Simulation summary

Sm-type Li, under uniaxial strain of +2% in the [0001] direction, other dimensions fixed | DFT (LDA) | computed bandgap energy: 0.00 eV [experimental value: unstrained Li (R-3m): band gap 0 eV (a metal, no gap)]